Crystal & Symmetry & System & Functional & Remark & Result & experiment \\
\hline
Au2In6Sn & P-3m1 & P-3m1 site ordering, fraction of unlike pairs = 17% & PBEsol & doubtful & density of states N(E) averaged over approximately E_F ± 0.4 eV 0.330 states/eV per atom & - \\
Hf3ZrN4 & C2/m & +3% strain applied along the [010] axis & r2SCAN & - & volume 11.8 Å³ per atom & - \\
sodium chromite (NaCrO2) & C2/m & - & rev-vdW-DF2 & - & largest atomic spin magnetic moment 2.709 μ_B & - \\
delafossite CuRhO2 & R-3m & (0001)-plane biaxial strain: +1.5% & PBEsol & - & calculated E_g 0.64 eV & CuRhO2 (R-3m): optical gap 1.9 eV (roughly, at an unstated temperature, by diffuse reflectance, on a powder) \\
PtAu & R-3m & - & PBEsol & - & density of states N(E) averaged over approximately E_F ± 0.2 eV 0.577 states/eV per atom; average v_F 6.560 10⁵ m/s; energy relative to the Pm phase -35.15 meV/atom & - \\
Sn2SiC & Cm & constrained to the Ge2SiC lattice & r2SCAN & doubtful & density of states N(E) averaged over approximately E_F ± 0.2 eV 0.290 states/eV per atom & - \\
PtSi & Pm-3m & - & RPBE & - & density of states N(E) averaged over approximately E_F ± 0.2 eV 0.359 states/eV per atom; average v_F 9.080 10⁵ m/s & - \\
BiSb3Te6 & R3m & - & PBE+D3(BJ) & - & unit-cell edge length a 4.302 angstrom; c-axis lattice parameter 59.87 angstrom; crystal density 6.956 g/cc; mean nearest-neighbour (NN) spacing 3.049 angstrom; shortest bond length from Bi to its first coordination sphere 3.060 angstrom; maximum first-shell bond length around bismuth 3.231 angstrom & - \\
sodium bismuth sulfide (NaBiS2) & I41/amd & -1.2% strain applied along the [100] axis & MACE-MPA-0 (machine-learned potential) & - & volume 23.8 Å³ per atom & - \\
Mg3ZnO4 & R-3m & - & rigid-ion Morse (force field) & - & bulk elastic modulus 173 GPa & - \\
4H-zinc sulfide & - & (0001)-plane biaxial strain: +0.8% & LDA & - & volume 18.9 Å³ per atom & unstrained ZnS (4-layer polytype, P63mc): volume 19.81 Å³/atom (diffraction) \\
BiTeCl & P63mc & +2% biaxial strain in the (0001) plane, other dimensions held & revPBE+D3(BJ) & without LO-TO splitting & maximum zone-center phonon frequency (no LO-TO splitting) 194 cm⁻¹ & - \\
2H delafossite copper gallium oxide & - & -1.5% equibiaxial strain in (0001), other strain components zero & PET-OMAD-S (machine-learned potential) & without LO-TO splitting & maximum zone-center phonon frequency (no LO-TO splitting) 766 cm⁻¹ & unstrained CuGaO2 (rhombohedral delafossite, R-3m): highest zone-centre phonon 729 cm⁻¹ (Raman spectroscopy) \\
Se5S & P1 & +1% strain applied along the [001] axis & GLLB-SC & doubtful & harmonic mean of the directional hole effective masses 0.505 mₑ & - \\
NbW2MoS8 & P3m1 & +2% biaxial strain in the (0001) plane, other dimensions held & PBE+D3(BJ) & - & mean nearest-neighbour (NN) spacing 2.434 angstrom; shortest bond length from S to its first coordination sphere 2.422 angstrom; maximum first-shell bond length around sulfur 2.455 angstrom & - \\
CsKCdSe2 & P-4m2 & constrained to the CsKMgSe2 lattice & PBEsol & - & bulk elastic modulus 29 GPa & - \\
Sn3GeO4 & Cm & - & LDA & - & calculated E_g 0.54 eV & - \\
AgCuCl2 & R-3m & - & PBEsol & - & E_f -0.34 eV/atom & - \\
Pd2Co2SeSTe2 & P3m1 & - & PET-OMat-S (machine-learned potential) & without LO-TO splitting & maximum zone-center phonon frequency (no LO-TO splitting) 208 cm⁻¹ & - \\
FePtNi2 & P-6m2 & +2.4% uniaxial deformation along [1-100], cell otherwise fixed & PBE & - & magnetic moment 1.08 μB/atom & - \\
GaAlO3 & R3c & - & PBEsol & - & harmonic mean of the directional hole effective masses 1.476 mₑ & - \\
Sc3In2N5 & C2/m & +1% uniaxial strain along [001] & PBE & - & calculated E_g 1.18 eV & - \\
HfZrN2Br2 & - & two-dimensional crystal & SevenNet-l3i5 (machine-learned potential) & - & mean 2D Young's modulus 108.5 N/m & - \\
wurtzite boron arsenide & - & (0001)-plane biaxial strain: +2.4% & PBE & - & calculated direct band gap 1.609 eV & unstrained BAs (zinc blende, F-43m): smallest direct gap 4.12 eV (300 K, spectroscopic ellipsometry) \\